First-principles data

formula, symmetry, system, functional, remark, result, expt.
AlRbSi, P4/nmm, -, r2SCAN meta-GGA, -, calculated VBM–CBM gap 0.0 eV, -
Ag3Al2Cd, P-6m2, -, r2SCAN meta-GGA, -, mean atomic volume 17 Å3/atom, -
weberite-type O7TaY3, C222_1, -, r2SCAN meta-GGA, -, E_f -3.7 eV atom⁻¹, -
Ba8Zr3TiSe2S14, Cmmm, no spin, vdW-DF3-opt2, -, mean atomic volume 27 Å3/atom, -
(010) Ca3CeNaO13V3 surface, P-1, -, the study of adsorption in HSE06+D4 (starting from r2SCAN's structures), -, ΔE_H* (HSE06+D4) -1.47 eV, -
(101) AsGe9Mg8N31Sn7Zn8 surface, P1, -, r2SCAN meta-GGA, may be polar, surface energy σ 1.6 J/m^2, -
monoclinic GaAlO3, C2/m, -, r2SCAN meta-GGA, -, modulus of rigidity (G) 96 GPa; elastic modulus 246 GPa, -
(211) cubic Heusler GaMnNi2 surface, -, -, r2SCAN meta-GGA, -, electron work function 4.3 eV, -
Al2GeMgN4, P2_1, -, r2SCAN meta-GGA, -, density 3.89 g/cc; crystal binding energy relative to isolated atoms 5.14 eV atom⁻¹, -
B3CoTaW2, Cmcm, -, r2SCAN meta-GGA, -, density 14.53 g/cc; energy relative to the most stable decomposition products 13 meV/atom; crystal binding energy relative to isolated atoms 7.27 eV atom⁻¹; DOS at the Fermi level 0.42 per eV per atom, -
Li29Mg6Ni4, I4/mmm, -, r2SCAN meta-GGA, -, mean atomic volume 19 Å3/atom, -
hcp Tc, P63/mmc, no spin, r2SCAN meta-GGA, -, mean atomic volume 14 Å3/atom, Tc (P63/mmc): volume 14.30 Å³/atom (diffraction)
As4OSSn6, Pm, -, r2SCAN meta-GGA, -, magnetic moment 0.0 Bohr magnetons per atom, -
BeMg2Te4Zn, Pc, -, HSE06 hybrid DFT, -, calculated smallest direct gap 3.20 eV, -
N2Re3Ti, P6_3/mmc, -, r2SCAN meta-GGA, -, bulk modulus B0 375 GPa, -
As36Co10Fe2Na3, P-3, -, r2SCAN meta-GGA, -, E_f -0.3 eV atom⁻¹, -
(11-1) CuGa7Gd8O24 surface, P2_1/c, -, r2SCAN meta-GGA, -, surface energy σ 1.5 J/m^2, -
(0001) hcp rhenium surface, P6_3/mmc, -, r2SCAN meta-GGA, -, electron work function 5.0 eV, work function 5.15 eV ((0001) face)
Mg3Sc2N4, P-3m1, -, HSE06 hybrid DFT, -, calculated VBM–CBM gap 2.4 eV, -
CuTcO4, I-4, (100) surface, r2SCAN meta-GGA, -, energy of adsorption of H2O at a metal or metalloid ion site -0.56 eV; energy of adsorption of NH3 at a metal or metalloid ion site -0.97 eV; relative energy of adsorption ΔEad(H2O) − ΔEad(NH3) at a surface metal or metalloid ion 0.41 eV, -
(111) Ba4OZn surface, P4/nmm, -, r2SCAN meta-GGA, -, surface energy σ 0.3 J/m^2, -
H2O2PtS2Sr2, C2/m, -, HSE06 hybrid DFT, -, calculated smallest direct gap 2.90 eV, -
(0001) Cu3O8Sc4 surface, R-3m, -, r2SCAN meta-GGA, -, surface energy σ 1.0 J/m^2, -
CN3NaW3, P-3m1, -, r2SCAN meta-GGA, -, bulk modulus B0 255 GPa, -